First-principles data

Within HSE06 hybrid DFT, the (11-20) In2AuNi surface in P-3m1 (4.2 Å slab) is found to have a density of states within about 0.2 eV of the Fermi level of 0.436 states/eV per atom.

the (101) Ti6C2N surface in P4_2/mnm (8.7 Å slab) was studied in HSE06 hybrid DFT, where its work function equals 3.31 eV.

CoNi4Si10 in I4/m was studied in DFT (PBEsol), where its calculated band gap equals 0.00 eV.

Within HSE06 hybrid DFT, Al7MgSr2 in P-4m2 is found to have a density of states within about 0.4 eV of the Fermi level of 0.194 states/eV per atom.

Within DFT (PBEsol), MoW2Ta in Fm-3m is found to have a density of states within about 0.4 eV of the Fermi level of 0.446 states/eV per atom.

Zn2Cu4Ca in I4/mmm was studied in PET-OMAD-S (machine-learned potential), where its shear modulus (Hill average) equals 36.64 GPa, its Young's modulus (Hill average) equals 97.14 GPa, its elastic constant C11 equals 143.8 GPa, its elastic constant C12 equals 81.51 GPa, its elastic constant C13 equals 51.38 GPa and its elastic constant C33 equals 178.7 GPa.

Within HSEsol, the (110) AlMnV4 surface in P4/mmm (4.2 Å slab) is found to have a calculated band gap of 0.00 eV.

Within HISS, a W-on-Hf substitution in HfCrCN in P4/mmm (substitution level 1/8) is found to have a net spin moment of the cell of 0.001 μB and a largest spin moment on one atom of 2.695 μB.

Neutral antisite Ta on the As sublattice (8-fold site) in TaAs2 in C2/m (Ta-rich limit, 36-atom supercell) was studied in optB88-vdW (remark: doubtful: it includes the strain energy of another functional's geometry), where its formation energy equals 2.51 eV.

Within DFT-LDA, the (001) ZrS2 surface in Fd-3m (5.1 Å slab) is found to have an ionization energy of 6.21 eV. Experiment gives ZrS2 (P-3m1) an ionisation energy of 6.9 eV (single crystal, (001) face, photoemission threshold).

Within mBEEF, the (010) surface of ZnSe in Pmmn (12.3 Å film) is found to have an electron affinity of 3.86 eV. When ZnSe (F-43m) is measured, the electron affinity is 4.09 eV (approximate value).

the (11-20) ordered InP0.25Sb0.75 surface in R3m (11.2 Å slab) was studied in r2SCAN meta-GGA, where its electron affinity equals 4.02 eV.